Computed values

In experiments on GaAs0.25Sb0.75 (alloy, F-43m), the band gap is 0.68 eV (polycrystal, 300 K, optical). According to hybrid DFT (HSE06), Ga4AsSb3 (P-4m2, tetragonal) has a computed largest E_g near the Fermi energy of 0.684 eV and a computed gap between the highest occupied and lowest unoccupied levels of 0.684 eV. When undoped Sr2Ta2O7 (Cmcm) is measured, the band gap is 4.6 eV (powder). According to hybrid DFT (HSE06), As substituting for O (site 4 of 5) in Sr2Ta2O7 (Cmcm) (1 in 28) (remark: doubtful) has a computed largest E_g near the Fermi energy of 1.563 eV. According to r2SCAN+rVV10, a neutral missing Zn atom (VZn) in Cd2ZnS2Te (Cm, monoclinic) (supercell of 36 atoms) has a computed largest E_g near the Fermi energy of 1.240 eV and a computed gap between the highest occupied and lowest unoccupied levels of 0.000 eV. At the hybrid DFT (HSE06) level, I replacing S (IS) (site 3 of 4) in RbNbS3 (rubidium niobium sulfide) (Cm, monoclinic) (1 in every 18 substituted) shows a computed largest E_g near the Fermi energy of 0.908 eV and a computed gap between the highest occupied and lowest unoccupied levels of 0.000 eV. At the hybrid DFT (HSE06) level, Ge6S3Se2Te (Cm, monoclinic) shows a computed largest E_g near the Fermi energy of 0.581 eV and a computed gap between the highest occupied and lowest unoccupied levels of 0.581 eV. At the PBE0 level, Fe replacing vanadium (Fe_{V}) in TiVO4 (titanium vanadium oxide) (Pca2_1, orthorhombic) (1 in every 8 substituted) (remark: doubtful: the cells may differ in a second way, such as a distortion that only some of them made, so their differences needn't come from the stated change) shows a computed largest E_g near the Fermi energy of 3.202 eV and a computed gap between the highest occupied and lowest unoccupied levels of 3.202 eV. At the hybrid DFT (HSE06) level, Hg replacing Al (HgAl) in CdAlAsSe (R3m, rhombohedral) (1 in every 7 substituted) shows a computed largest E_g near the Fermi energy of 1.548 eV and a computed gap between the highest occupied and lowest unoccupied levels of 0.000 eV. At the hybrid DFT (HSE06) level, Ga5AlP4As2 (Pm) shows a computed largest E_g near the Fermi energy of 2.018 eV and a computed gap between the highest occupied and lowest unoccupied levels of 2.018 eV. In the lab, WO3 (P21/c) shows a band gap of 2.8 eV (n-type). At the DD-PBE0 level, Pt replacing W (PtW) in ReO3-type tungsten(VI) oxide (with 11.1% platinum) (remark: doubtful: the moment doesn't fit the electron count, so bands are partly filled on this k-mesh) shows a computed largest E_g near the Fermi energy of 2.198 eV, a computed gap between the highest occupied and lowest unoccupied levels of 0.000 eV, a net μ_spin per cell of 0.999 Bohr magnetons and a largest on-site spin moment of 0.082 Bohr magnetons. According to r2SCAN+rVV10, Si replacing B (SiB) in LiCa4B3N6 (Im-3m, cubic) (1 in every 6 substituted) has a computed largest E_g near the Fermi energy of 0.875 eV and a computed gap between the highest occupied and lowest unoccupied levels of 0.875 eV. At the hybrid DFT (HSE06) level, Lu replacing Ca (LuCa) in a sheet of CaFAt (1 in every 8 substituted) shows a computed largest E_g near the Fermi energy of 3.257 eV, a computed gap between the highest occupied and lowest unoccupied levels of 0.366 eV, a net μ_spin per cell of 1 Bohr magnetons and a largest on-site spin moment of 0.271 Bohr magnetons. At the hybrid DFT (HSE06) level, As replacing P (AsP) in SrAgP (strontium silver phosphide) (P6_3/mmc, hexagonal) (1 in every 8 substituted) shows a computed largest E_g near the Fermi energy of 0.833 eV and a computed gap between the highest occupied and lowest unoccupied levels of 0.833 eV. According to DFT-LDA, Ba substituting for Fr in FrNa2Cu3P2 (R-3m) (1 in 4) has a computed largest E_g near the Fermi energy of 0.247 eV and a computed gap between the highest occupied and lowest unoccupied levels of 0.000 eV. At the hybrid DFT (HSE06) level, F replacing O (FO) (site 5 of 6) in K2Cu3Se4O12 (P-1, triclinic) (1 in every 24 substituted) shows a computed largest E_g near the Fermi energy of 0.990 eV, a computed gap between the highest occupied and lowest unoccupied levels of 0.555 eV, a net μ_spin per cell of 5 Bohr magnetons and a largest on-site spin moment of 0.782 Bohr magnetons. Experimentally, undoped Ba2ZrTiO6 (alloy, Pm-3m) has a band gap of 3.3 eV (diffuse reflectance). At the RS-DDH level, Fe replacing Ti (FeTi) in Ba2ZrTiO6 (barium zirconium titanium oxide) (P4mm, tetragonal) (1 in every 4 substituted) shows a computed largest E_g near the Fermi energy of 2.403 eV, a computed gap between the highest occupied and lowest unoccupied levels of 2.403 eV, a net μ_spin per cell of 4 Bohr magnetons and a largest on-site spin moment of 3.383 Bohr magnetons. At the hybrid DFT (HSE06) level, neutral O at an interstitial site (O_{i}) in In2GaN3 (indium gallium nitride) (Cc, monoclinic) (supercell of 36 atoms) shows a computed largest E_g near the Fermi energy of 1.392 eV and a computed gap between the highest occupied and lowest unoccupied levels of 1.392 eV. At the r2SCAN+D3(BJ) level, MgCd7Se3Te5 (Cm, monoclinic) shows a computed largest E_g near the Fermi energy of 1.222 eV and a computed gap between the highest occupied and lowest unoccupied levels of 1.222 eV. At the DFT (PBEsol) level, a neutral missing Al atom (VAl) (site 3 of 3) in InGa2Al3P6 (indium gallium aluminum phosphide) (P3m1, trigonal) (supercell of 48 atoms) shows a computed largest E_g near the Fermi energy of 0.865 eV and a computed gap between the highest occupied and lowest unoccupied levels of 0.000 eV. In the lab, undoped CuSiO3 (dehydrated dioptase, R-3) shows a band gap of 3.52 eV (powder, 300 K, UV-VIS reflectance). According to r2SCAN+rVV10, Zn replacing Cu (ZnCu) in copper metasilicate (CuSiO3) (Pmma, orthorhombic) (1 in every 8 substituted) (remark: not the ground state) has a computed largest E_g near the Fermi energy of 1.396 eV and a computed gap between the highest occupied and lowest unoccupied levels of 1.396 eV. According to hybrid DFT (HSE06), La2FeAlO6 (C2/m) (remark: not the ground state) has a computed largest E_g near the Fermi energy of 3.614 eV, a computed gap between the highest occupied and lowest unoccupied levels of 3.614 eV and a largest on-site spin moment of 4.154 Bohr magnetons. At the evGW@r2SCAN level, InAl3P2As2 (P3m1) shows a computed largest E_g near the Fermi energy of 2.252 eV and a computed gap between the highest occupied and lowest unoccupied levels of 2.252 eV. At the SCAN level, Sr replacing Na (SrNa) in NaBC (P6_3/mmc, hexagonal) (with 4.17% strontium) shows a computed largest E_g near the Fermi energy of 0.931 eV and a computed gap between the highest occupied and lowest unoccupied levels of 0.000 eV. According to GW (G₀W₀@PBEsol), Ir replacing Rh (IrRh) in CaAgRhH6 (calcium silver rhodium hydride) (F-43m, cubic) (1 in every 4 substituted) has a computed largest E_g near the Fermi energy of 3.464 eV and a computed gap between the highest occupied and lowest unoccupied levels of 3.464 eV. According to hybrid DFT (HSE06), alpha-sodium bichromate has a computed largest E_g near the Fermi energy of 4.206 eV and a computed gap between the highest occupied and lowest unoccupied levels of 4.206 eV.